Calculated properties

orthorhombic Ni₂Se₃ in Pbcn, No. 60 by r2SCAN+rVV10 → volume per atom 17 Å3/atom
monoclinic Cu₂CdGeSeS₃ in Cm, No. 8 by HSE06 → volume per atom 21 Å3/atom
Sr2NiIr in R3m by r2SCAN+rVV10 → volume per atom 30 Å3/atom
BeIn2S4 in I-4 by HSE06 → volume per atom 22 Å3/atom
tetragonal aluminum arsenide in P4₂/mnm, No. 136 by r2SCAN → volume per atom 24 Å3/atom; vs experimental value: AlAs (F-43m): volume = 22.67 Å³/atom (diffraction)
La3Pd3Sb4 in I-43d by r2SCAN+rVV10 → volume per atom 25 Å3/atom
monoclinic ScZr₃C₂ in P2/m, No. 10 by r2SCAN → volume per atom 17 Å3/atom
trigonal TlGeS in P3̄m1, No. 164 by vdW-DF3-opt2 → volume per atom 28 Å3/atom
Bi3O2Se3 in I4/mmm by r2SCAN+rVV10 → volume per atom 23 Å3/atom
monoclinic AgPb₂Nb₃O₁₀ in Cm, No. 8 by HSEsol → volume per atom 14 Å3/atom
rhombohedral V₅Mn₄Fe in R3̄m, No. 166 by r2SCAN → volume per atom 13 Å3/atom
Tl4RhRu3O14 in Pmma by r2SCAN → volume per atom 12 Å3/atom
tetragonal SrNdAlGeO₆ in I4̄, No. 82 by r2SCAN → volume per atom 11 Å3/atom
Zr2CTe2 in P-3m1 by r2SCAN → volume per atom 23 Å3/atom
CaBiNiSbO6 in Pc by HSE06 → volume per atom 12 Å3/atom
tetragonal Th₃SbN₃ in P4₂/mnm, No. 136 by r2SCAN → volume per atom 22 Å3/atom
cubic Bi₂Mn₃InO₁₁ in Pn3̄, No. 201 by HSE06 → volume per atom 11 Å3/atom
monoclinic TcB₃O₈ in P2₁, No. 4 by r2SCAN+rVV10 → volume per atom 12 Å3/atom
Rb6K12Tm6RhV11O48 in P31m by r2SCAN → volume per atom 16 Å3/atom
monoclinic NaAcCrTcO₆ in Cm, No. 8 by HSE06 → volume per atom 12 Å3/atom
orthorhombic BeThN₂ in Pnma, No. 62 by r2SCAN → volume per atom 13 Å3/atom
monoclinic CsSc₁₆Te₂₀ in P2/m, No. 10 by r2SCAN+rVV10 → volume per atom 29 Å3/atom
orthorhombic RbPt₃In₅Ga in Pmmn, No. 59 by r2SCAN → volume per atom 25 Å3/atom
rhombohedral Zr₈ON₁₀ in R3̄m, No. 166 by r2SCAN → volume per atom 12 Å3/atom